Calculated properties

Formula; Symmetry; System; Method; Remark; Result; experimental value
C15 GdFe2; Fd-3m; -; DFT (PBE); -; cell length a 7.291 Å; a = 7.4 Å (C15 Laves (MgCu2 type))
InAlP2; No. 122; -; optB88-vdW; -; cell volume per atom 23.3 Å^3/atom; -
BaGd2CuO5; No. 62; -; PBE+D3; in its own antiferromagnetic order; net magnetization 0.00 μ_B/atom; -
Na2Be4(B2O5)(BO3)2; No. 1; -; DFT-LDA; -; "cell length a 8.760 Å; b lattice parameter 12.558 Å; length of lattice vector c 15.083 Å; lattice angle α 90.02 °; β angle 89.98 °; unit cell angle ∠(a, b) 69.48 °"; -
ZnO; -; -; RPBE; the highest polar mode's; transverse optical phonon frequency at the Γ point 346 cm⁻¹; zone-centre TO phonon 380 cm⁻¹ (wurtzite, A1, bulk sample, Raman spectroscopy)
cubic SrTiO3; -; -; PET-MAD (a learned potential that was trained on r2SCAN), at its own relaxed structure and not DFT's; -; E_form -3.47 eV atom⁻¹; formation enthalpy -1680.7 kJ/mol, or -3.4839 eV/atom (298 K)
K4Nb6O17; No. 33; -; DFT-LDA; without LO-TO splitting; ω_max(Γ) 919 cm⁻¹; -
Cs2Cd3Te4; No. 72; -; BLYP; -; E_form -0.80 eV atom⁻¹; -
InSb; -; -; rev-vdW-DF2; -; bulk modulus B 39 GPa; bulk modulus 46 GPa (zincblende)
HgSO4; Pmn21; -; PBE0; -; calculated direct band gap 4.47 eV; -
C54-TiSi2; -; -; SCAN; -; "cell length a 4.787 Å; b lattice parameter 8.232 Å; length of lattice vector c 8.498 Å"; a = 4.8, b = 8.268, c = 8.552 Å (diffraction, on the paper's own axes)
CuCd(SeO3)2; No. 14; -; r2SCAN0; -; cell volume per atom 14.1 Å^3/atom; volume 14.13 Å³/atom (293 K, diffraction)
A15 Nb3Sn; Pm-3n; -; optB86b-vdW; -; "longitudinal sound velocity 4.93 km/s; transverse elastic wave velocity 1.94 km/s; T_Debye 247 K"; Debye temperature 234 K (polycrystal, 98.3% dense, calorimetric, T^3 term of the normal-state heat capacity below 22 K)
C15 TaV2; Fd-3m; -; BEEF-vdW; -; "c33 260 GPa; c44 31.6 GPa; c66 31.6 GPa"; -
KEuPSe4; No. 11; -; BEEF-vdW; -; net magnetization 1.00 μ_B/atom; -
Li2Mo2O5(SeO3)2; No. 31; -; r2SCAN+D3; -; E_form -1.73 eV atom⁻¹; -
hexagonal La2O3; -; -; HSE06+D3; -; E_form -3.61 eV atom⁻¹; formation enthalpy -1793.7 kJ/mol (A-type hexagonal)
spinel ZnCr2S4; Fd-3m; -; OFR2; in its own antiferromagnetic order; net magnetization 0.00 μ_B/atom; saturation moment per atom 0.8571 μB (single crystal, in a saturating field, 1.5 K, pulsed-field magnetisation)
AgAsSe2; R-3m; -; revPBE; -; E_form -0.01 eV atom⁻¹; AgAsSe2 (phase not stated): formation enthalpy -54.4 kJ/mol, or -0.141 eV/atom (298 K, EMF)
Ru2VGe; No. 225; -; RPBE; -; spin moment at the V site 1.00 μ_B; -
TmAu2; No. 139; -; r2SCAN meta-GGA; -; "cell length a 3.671 Å; length of lattice vector c 8.912 Å"; a = 3.644, c = 8.896 Å (diffraction)
KCu3S2; C2/m; -; vdW-DF-cx; -; cell volume per atom 17.4 Å^3/atom; volume 18.23 Å³/atom (diffraction)
Mo2N; No. 141; -; revTPSS; -; cell volume per atom 11.9 Å^3/atom; volume 11.76 Å³/atom (diffraction)
chalcopyrite ZnGeAs2; -; -; vdW-DF3-opt2; -; "orientation-averaged shear modulus G 37.9 GPa; isotropic Young's modulus 94.6 GPa; polycrystalline Poisson's ratio ν 0.248; c11 96.8 GPa; c12 45.1 GPa; c13 45.7 GPa"; -
AlB2-type VB2; -; -; r2SCAN+D4; -; "orientation-averaged shear modulus G 265 GPa; isotropic Young's modulus 615 GPa; polycrystalline Poisson's ratio ν 0.161; c11 736 GPa; c12 124 GPa; c13 126 GPa"; Young's modulus 510 GPa
zircon DyVO4; -; -; r2SCANh; 4f levels left out; calculated direct band gap 4.26 eV; band gap 3.65 eV (powder, diffuse reflectance)
α-CaH2; -; -; BLYP; -; E_form -0.61 eV atom⁻¹; formation enthalpy -46.6 kcal/mol (orthorhombic)
orthorhombic ZnSiN2; -; -; DFT (PBEsol); -; cell volume per atom 10.3 Å^3/atom; -
fluorite TbO2; No. 225; 4f electrons in the valence; revPBE; in its own antiferromagnetic order; net magnetization 0.00 μ_B/atom; -
epsilon-FeSi; P213; -; rev-vdW-DF2; -; cell volume per atom 10.9 Å^3/atom; -
MnIrSn; F-43m; -; r2SCANh; -; cell volume per atom 19.4 Å^3/atom; volume 19.69 Å³/atom (diffraction)
Ca4PrO(BO3)3; No. 8; -; DFT-LDA; -; cell volume per atom 12.2 Å^3/atom; volume 13.05 Å³/atom (296 K, diffraction)